Simulation summary

## ordered W0.25Mo0.75S0.75Se1.25 (P3m1, trigonal), biaxially strained by +2.4% in the (0001) plane, cell otherwise fixed
GFN1-xTB (tight binding) results
calculated smallest direct gap: 0.626 eV

## CaGe2O5 (P-1), +3% uniaxial strain along [010], other dimensions held
revPBE+D3(BJ) results
calculated smallest direct gap: 2.161 eV

## GeZnO2 (P4mm, tetragonal), under 6 GPa
LDA results
calculated smallest direct gap: 1.167 eV

## CsTlF3 (Fm-3m, cubic), biaxially strained by +1.6% in the (110) plane, cell otherwise fixed
HSE06@PBE results
calculated smallest direct gap: 4.013 eV

## BaSrZr2O6 (Amm2)
HSE06@PBE results
calculated smallest direct gap: 5.457 eV

## Ge2Sc2Te5 (P-3m1, trigonal), -1% biaxial strain parallel to (0001)
HSE06 results
calculated smallest direct gap: 1.064 eV

## ordered Mg0.75Zn0.25O (Imm2, orthorhombic)
HSE06@PBE results
calculated smallest direct gap: 4.299 eV

## BaAl2ZrO6 (P21/m), at 6 GPa
LDA results
calculated smallest direct gap: 2.583 eV

## LuVS4 (I41/amd, tetragonal), -3% uniaxial deformation along [110], cell otherwise fixed
PBEsol results
calculated smallest direct gap: 0.578 eV

## ordered Mg0.75Zn0.25Te (P-43m, cubic), +1% biaxial strain parallel to (111)
TPSS results
calculated smallest direct gap: 1.956 eV

## Hf2PtS5Se, isolated sheet, uniaxial ΔL/L0 = +2% along the in-plane direction orthogonal to a shortest lattice vector
r2SCAN results
calculated smallest direct gap: 1.474 eV

## MnPS3 (C2/m, monoclinic)
PBE0 results
calculated smallest direct gap: 3.583 eV
largest spin moment on one atom: 4.445 μB
observed: band gap = 3.0 eV (monoclinic), ordered moment = 4.43 μB (for Mn, by neutron diffraction)

## ordered Cd0.5Zn0.5Te (Cm, monoclinic)
r2SCAN results
calculated smallest direct gap: 1.376 eV

## ZrGeO4 (Pmmn, orthorhombic)
r2SCAN results
calculated smallest direct gap: 1.708 eV

## ordered GaSe0.25S0.75 (P3m1, trigonal), +1.5% biaxial strain parallel to (0001)
HSE06@PBE results
calculated smallest direct gap: 1.852 eV

## AuCuO (Cmme, orthorhombic)
GW (G0W0@PBE) results
remark: doubtful: the step to a band edge, which was taken from another method's bands, may not hold here
calculated smallest direct gap: 0.351 eV

## C (Fd-3m, cubic), under 1.5 GPa
GW (G0W0@PBE) results
calculated smallest direct gap: 7.451 eV
observed: C (diamond, Fd-3m) at ambient pressure: smallest direct gap = 7.3 eV (Γ25'v to Γ15c)

## Pb2ZrTiO6 (Amm2)
LDA results
calculated smallest direct gap: 2.128 eV

## TiSn3O8 (Immm, orthorhombic), -4.5% uniaxial deformation along [100], cell otherwise fixed
HSEsol results
calculated smallest direct gap: 3.849 eV

## ReSTe (F-43m, cubic)
HSE06 results
calculated smallest direct gap: 1.145 eV

## t-HfO2, +1.5% uniaxial strain parallel to [001]
GW (G0W0@PBE) results
calculated smallest direct gap: 6.420 eV
observed: unstrained HfO2 (phase not stated): smallest direct gap = 5.9 eV

## Hf3Si3N8 (P31c, trigonal)
revPBE results
calculated smallest direct gap: 2.680 eV

## Li7NbO6 (R3, rhombohedral)
PBE results
calculated smallest direct gap: 3.986 eV

## FeAsCl (Pmn21, orthorhombic), under 5 GPa
GW (G0W0@PBE) results
calculated smallest direct gap: 0.631 eV

## TiSn3S2Se6 (P3m1)
PBE0 results
calculated smallest direct gap: 1.758 eV

## ordered CdSe0.75Te0.25 (Pmm2, orthorhombic), cell parameters taken from Hg4Se3Te
PBE0 results
calculated smallest direct gap: 1.716 eV

## W3MoO12 (P4/mmm), -3% uniaxial strain along [100], other dimensions held
LDA results
remark: doubtful: the gap is so narrow that the bands may be crossed or inverted
calculated smallest direct gap: 0.158 eV

## ordered Hf0.25Zr0.25Ti0.5S2 (P3m1, trigonal), +1.5% biaxial strain parallel to (0001)
PBE+D3(BJ) results
remark: doubtful: the gap is so narrow that the bands may be crossed or inverted
calculated smallest direct gap: 0.198 eV

## LaLuO3 (P3m1, trigonal)
PBEsol results
remark: doubtful
calculated smallest direct gap: 4.422 eV
observed: LaLuO3 (Pnma): optical gap = 5.6 eV (at an unstated temperature, on a single crystal)

## ordered Mg0.5Zn0.5O (P-4m2, tetragonal), -1% biaxial strain parallel to (001)
SCAN results
calculated smallest direct gap: 2.469 eV
observed: Mg0.5Zn0.5O (alloy, P63mc): band gap = 4.5 eV (film)

## GeSi2 (Imma, orthorhombic), under 6 GPa
PBE0@PBE results
calculated smallest direct gap: 2.094 eV

## InLuO3 (R32, rhombohedral), cell parameters taken from GaLuO3
r2SCAN results
calculated smallest direct gap: 3.319 eV